Computed values

1. Nb<sub>5</sub>VW<sub>4</sub> (P4/mmm), (1 1 0) surface, 9.0 Å thick film: DFT-r2SCAN density of states within about 0.2 eV of the Fermi energy 0.897 states/eV per atom
2. AlAu<sub>4</sub> (P2<sub>1</sub>3), (0 0 1) surface, 10.4 Å thick film: DFT-r2SCAN surface energy γ 1.00 J/m2
3. Mg<sub>5</sub>O<sub>6</sub>Zn (P4/mmm), Al<sub>Zn</sub>, 1/4 substitution: r2SCAN+rVV10 calculated maximum gap around the Fermi energy 3.253 eV, calculated E<sub>gap</sub> (HOMO-LUMO) 0.000 eV
4. Mg3Pd4Sb (R-3m), Ga substituting for Sb, 1 in 4: BEEF-vdW density of states within about 0.4 eV of the Fermi energy 0.337 states/eV per atom
5. Bi<sub>3</sub>Pd<sub>4</sub> (I4/mmm): DFT-PBEsol cell length a 3.519 Å, length of lattice vector c 22.11 Å, mass per unit volume 12.77 g/cm3, mean NN distance 2.921 Å, shortest interatomic distance 2.858 Å
6. Hf<sub>4</sub>Sc<sub>3</sub>Zr<sub>4</sub> (Immm), (1 1 0) surface, 7.7 Å thick film: HSE03 calculated band-gap energy 0.00 eV
7. hexagonal lanthanum bromide (P6<sub>3</sub>/m): GW (G0W0@r2SCAN) calculated maximum gap around the Fermi energy 6.133 eV, calculated E<sub>gap</sub> (HOMO-LUMO) 6.133 eV [expt.: band gap = 5.9 eV]
8. V6IrAu (Pm-3), neutral Ir-on-Au antisite, 32-atom cell, from the pure elements: PET-OMat-S (machine-learned potential) formation energy E<sub>f</sub> -1.92 eV
9. ilmenite-type magnesium metagermanate, Au<sub>Ge</sub>, 1/14 substitution: TASK total spin moment m<sub>s</sub> of the cell 1 μB, largest local spin magnetic moment μ<sub>spin</sub> 0.385 μB
10. Mg4Pd5Cu (P4/mmm), (101) surface, 12.3 Å film: DFT-HSE06 density of states within about 0.2 eV of the Fermi energy 0.248 states/eV per atom
11. Al<sub>2</sub>NP (R3m), (11-20) surface, 5.2 Å thick film: LAK ionization energy 5.46 eV
12. Al<sub>2</sub>BaSe<sub>2</sub>Te<sub>2</sub> (Cccm): mBEEF hole effective mass m<sub>h</sub>* harmonically averaged over directions 0.740 m_e
13. Ba<sub>2</sub>O<sub>6</sub>SnZr (Fm-3m), Zr<sub>Sn</sub><sup>0</sup>, 40-atom cell, μ<sub>i</sub> = μ<sub>i</sub>(pure element): N12 formation energy E<sub>f</sub> -4.98 eV
14. Y2Pt9Sb (P4/mmm), Zr substituting for Y, 1 in 4: SevenNet-l3i5 (machine-learned potential) substitutional energy -0.20 eV
15. Cu3AsSe4 (P-43m), Br substituting for Se, 1 in 16: DFT-r2SCAN cell length a 5.578 Å, average distance from the impurity site to the 4 nearest atoms 2.658 Å, change in cell volume per atom 1.073 %
16. dinickel boride (I4/mcm), Te<sub>B</sub>, 1/8 substitution: r2SCAN+SOC (remark: doubtful: it includes the strain energy of another functional's geometry) substitutional energy 4.16 eV
17. MgSc2Au4In (R-3m), (11-20) surface, 9.4 Å film: DFT-r2SCAN calculated band-gap energy 0.00 eV
18. Ag<sub>2</sub>S<sub>2</sub>SnTe<sub>2</sub>Zn (Fmm2), V<sub>S</sub><sup>0</sup>, periodic cell with 32 atoms: DFT-HSE06 calculated maximum gap around the Fermi energy 0.353 eV, calculated E<sub>gap</sub> (HOMO-LUMO) 0.353 eV
19. Mo<sub>3</sub>SeTe<sub>7</sub>V (P3m1), Vac<sub>Mo</sub><sup>0</sup> (site 2 of 3), periodic cell with 36 atoms: r2SCAN+rVV10 (remark: doubtful: the moment doesn't fit the electron count, so bands are partly filled on this k-mesh) total spin moment m<sub>s</sub> of the cell 6.886 μB, largest local spin magnetic moment μ<sub>spin</sub> 1.206 μB
20. pyrite-type N<sub>2</sub>Si, Cd<sub>Si</sub>, 6.25% Cd doping: EV93 calculated maximum gap around the Fermi energy 4.057 eV, calculated E<sub>gap</sub> (HOMO-LUMO) 0.088 eV
21. BaPtIn2 (Cmcm), (110) surface, 8.4 Å film: DFT-PBEsol density of states within about 0.2 eV of the Fermi energy 0.565 states/eV per atom
22. lanthanum oxide (R-3), Sr<sub>La</sub> (site 2 of 3), 1/12 substitution: DFT-HSE06 calculated maximum gap around the Fermi energy 4.519 eV, calculated E<sub>gap</sub> (HOMO-LUMO) 0.000 eV, total spin moment m<sub>s</sub> of the cell 1 μB, largest local spin magnetic moment μ<sub>spin</sub> 0.164 μB [expt.: undoped La2O3 (P-3m1): band gap = 6.0 eV (approximate)]
23. NbCo4Al (F-43m), Zn substituting for Al, 1 in 4: DFT-PBEsol substitutional energy 0.70 eV
24. neptunium tetrachloride (I4<sub>1</sub>/amd), (1 1 0) surface, 14.5 Å thick film: DFT-PBEsol (remark: doubtful) density of states within about 0.2 eV of the Fermi energy 1.318 states/eV per atom, spin polarisation in the vicinity of the Fermi level 100 %
25. Ge3Sb2Se3Te3 (P1), neutral O interstitial, 33-atom cell: DFT-HSE06 density of states within about 0.4 eV of the Fermi energy 0.207 states/eV per atom
26. NbPt<sub>6</sub>Sn (P4/mmm), Pt<sub>Nb</sub><sup>0</sup>, 32-atom cell, μ<sub>i</sub> = μ<sub>i</sub>(pure element): DFT-r2SCAN formation energy E<sub>f</sub> 1.88 eV
27. FeCoAs4 (P2/m), neutral Co vacancy, 24-atom cell, from the pure elements: SevenNet-l3i5 (machine-learned potential) formation energy E<sub>f</sub> 1.60 eV
28. ordered Ta<sub>0.75</sub>Nb<sub>0.25</sub>Co<sub>3</sub> (P-6m2): DFT-r2SCAN density of states within about 0.4 eV of the Fermi energy 0.883 states/eV per atom
29. Al<sub>3</sub>CuGe<sub>2</sub>Zr<sub>3</sub> (P-62m), Ga<sub>Ge</sub>, 1/6 substitution: DFT (LDA) density of states within about 0.4 eV of the Fermi energy 0.399 states/eV per atom
30. AuBaBiPtSb (P2<sub>1</sub>/m), (0 1 0) surface, 9.6 Å thick film: DFT-HSE06 (remark: doubtful: it includes the strain energy of another functional's geometry) surface energy γ 0.57 J/m2
31. beta-cobalt pyroarsenate, (1 1 0) surface, 5.0 Å thick film: HLE16 magnetic moment 0.55 μB/atom
32. GaMgNiSr (R3m), Ni<sub>Mg</sub><sup>0</sup>, 32-atom cell, μ<sub>i</sub> = μ<sub>i</sub>(pure element): r2SCAN+rVV10 formation energy E<sub>f</sub> 0.23 eV